Simulation summary

Q: What does VASP (PBEsol with hybrid band edges) give for ZnTe grown at 600 °C (anion share 0.98) with Cu at a doping level of 10^16.9 cm⁻³ (remark: in holes, at the solubility limit)?
A: The doping limit in cm⁻³ (log10) is 18.24.

Task: estimate the DFT-HSE06 result for trigonal Ba3Mg6Bi5Sb (P31m).
Answer: formation enthalpy -0.8 eV atom⁻¹

Q: What does DFT-PBE give for CsBaNi4As4 (P4/mmm)?
A: The theoretical density is 6.09 g/cc, the energy above the convex hull of competing phases is 14 meV atom⁻¹, the cohesive energy per atom is 3.87 eV atom⁻¹ and the total DOS at the Fermi energy is 0.83 per eV per atom.

Q: What does DFT-r2SCAN give for a (10-10)-oriented hexagonal Y5AgSn3 surface (P63/mcm)?
A: The surface energy γ is 1.0 J m-2.

Task: estimate the HSE06+D3 result for defect chalcopyrite ZnGa2Se4.
Answer: calculated smallest direct band-gap energy E_g,dir 2.65 eV, theoretical density 5.35 g/cc and energy above the convex hull of competing phases -29 meV atom⁻¹
As measured, it has a band gap of 2.2 eV (defect chalcopyrite, 298 K, approximate) and a density of 5.21 g/cm³ (defect chalcopyrite, structure type marked uncertain).

Task: estimate the r²SCAN+rVV10 result for monoclinic TaNbV2O10 (P21/c).
Answer: magnetic moment 0.0 μB per atom

Q: What does DFT-HSE06 give for tetragonal Cu4ZrS4 (I-42m)?
A: The calculated smallest direct band-gap energy E_g,dir is 2.91 eV.

Task: estimate the r²SCAN+rVV10 result for orthorhombic ZnBeS2 (Pmc21) (treated as non-magnetic).
Answer: theoretical density 3.42 g/cc and cohesive energy per atom 3.99 eV atom⁻¹

Q: What does r²SCAN+rVV10 give for monoclinic TlCl3 (C2/m)?
A: The formation enthalpy is -0.9 eV atom⁻¹.
As measured, TlCl3 (C2/m) has a formation enthalpy of -315 kJ/mol, or -0.816 eV/atom (monoclinic, 298 K).

Task: estimate the DFT-r2SCAN result for TbSeS (P21/c).
Answer: formation enthalpy -1.9 eV atom⁻¹

Q: What does DFT-r2SCAN give for monoclinic Cu5Ga3S7 (Cm)?
A: The volume is 18 Å³/atom.

Q: What does our DFT code (LDA) give for Sb in Cu at 445 °C and −0.8 GPa (remark: positive pressure is hydrostatic tension)?
A: The exchange barrier is 0.492 eV, the solute-induced relaxation volume is 11.0 Å³, the jump-rate prefactor is 3.57 THz and the log10 of the impurity diffusion coefficient in cm² s⁻¹ is -13.96.

Task: estimate the r²SCAN+D4 result for hexagonal ThS2 (P63mc).
Answer: interlayer slip barrier per unit area 1.99 meV/Å² and sliding barrier ΔE_slide (larger value if there are two inequivalent gaps) 1.99 meV/Å²

Task: estimate the DFT-r2SCAN result for hexagonal In2BP3O12 (P63/m).
Answer: volume 13 Å³/atom
As measured, it has a volume of 12.42 Å³/atom (293 K, diffraction).

Q: What does r²SCAN+rVV10 give for rhombohedral CaCd4Cl10 (R-3m)?
A: The self-trapping energy of the hole polaron is 0.49 eV, the hole polaron level above the VBM is 1.92 eV and the hole hopping activation energy E_a is 0.09 eV.

Q: What does r²SCAN+rVV10 give for orthorhombic CuSe3Br (Pmna)?
A: The volume is 25 Å³/atom.
As measured, it has a volume of 24.80 Å³/atom (diffraction).

Task: estimate the DFT-r2SCAN result for Eu2BeSiF2 (R3m).
Answer: formation enthalpy -2.2 eV atom⁻¹

Q: What does the study of a defect in DD-RSH-CAM (on r²SCAN's structures) give for N vacancy in Li2Be3SiN4 (P-3m1)?
A: The DD-RSH-CAM donor ionisation energy E_CBM − E_D of the anion vacancy is 1.03 eV, the defect acceptor ionization energy E_A − E_V from DD-RSH-CAM is 4.86 eV and the DD-RSH-CAM depth of the defect's deepest level from the nearer band edge is 1.81 eV.

Q: What does DFT-PBE give for cubic UN (Fm-3m) (treated as non-magnetic)?
A: The formation enthalpy is -1.2 eV atom⁻¹.
As measured, UN (Fm-3m) has a formation enthalpy of -294.6 kJ/mol, or -1.527 eV/atom (298 K).

Q: What does DFT-r2SCAN give for tetragonal ZnS2O6F2 (I-4)?
A: The magnetic moment is 0.0 μB per atom.

Task: estimate the r²SCAN+rVV10 result for hexagonal Cs2SnBr6 (P63mc).
Answer: volume 35 Å³/atom

Q: What does the learned potential PET-MAD, at its own relaxed structure and not DFT's give for cubic BaPt (Pm-3m)?
A: The V_0 (MLIP-relaxed structure) is 28.19 Å³/atom, the MLFF-predicted E_form after MLFF relaxation is -0.797 eV atom⁻¹ and the energy relative to competing phases from a machine-learning potential at its own optimized geometries is 115 meV atom⁻¹.
Experimentally, BaPt (P63/mmc) has a volume of 30.01 Å³/atom (293 K, diffraction).

Q: What does VASP (PBEsol with hybrid band edges) give for Zn-doped (10^16.5 cm⁻³) CuI alloyed with 20% CuBr and grown at 350 °C with an anion share of 0.81?
A: The log₁₀ of the valence-band hole concentration in cm⁻³ is 18.93 and the log₁₀ of the charge carried by compensating defects in e per cm³ is 18.41.

Q: What does PET-MAD, on a structure that it relaxed and DFT didn't give for a (101)-oriented orthorhombic ZrCuSn surface (Pnma)?
A: The MLIP adsorption energy E_ads of C at the MLIP-relaxed geometry is 1.19 eV.

Q: What does r²SCAN+rVV10 give for trigonal Tl2SnF6 (P-3m1)?
A: The magnetic moment is 0.0 μB per atom.

Q: What does DFT-HSE06 give for orthorhombic BaNdAgS3 (Cmcm) (remark: 4f levels left out)?
A: The calculated smallest direct band-gap energy E_g,dir is 2.71 eV.

Q: What does DFT-PBE give for a (001)-oriented tetragonal KLiPt3Ga4 surface (P4/mmm) (alternative termination)?
A: The surface energy γ is 0.5 J m-2.

Q: What does VASP (PBEsol) give for ZnO, doped with 10^18 cm⁻³ Li, grown at 700 °C with anion share 0.8 and 10^0 bar of hydrogen (remark: hydrogen from H2 or its compound with the anion, whichever gives it the lower chemical potential)?
A: The acceptor ionization energy E_A is 0.234 eV.

Q: What does r²SCAN+rVV10 give for tetragonal LiOH (P4/nmm)?
A: The magnetic moment is 0.0 μB per atom.

Task: estimate the DFT-r2SCAN result for rhombohedral Hf6Hg4C5 (R-3m).
Answer: magnetic moment 0.0 μB per atom

Q: What does DFT-r2SCAN give for monoclinic Pd4InAl3 (P21)?
A: The formation enthalpy is -0.8 eV atom⁻¹.

Task: estimate the DFT-r2SCAN result for a (210)-oriented orthorhombic NbIrGe surface (Pnma).
Answer: surface energy γ 1.9 J m-2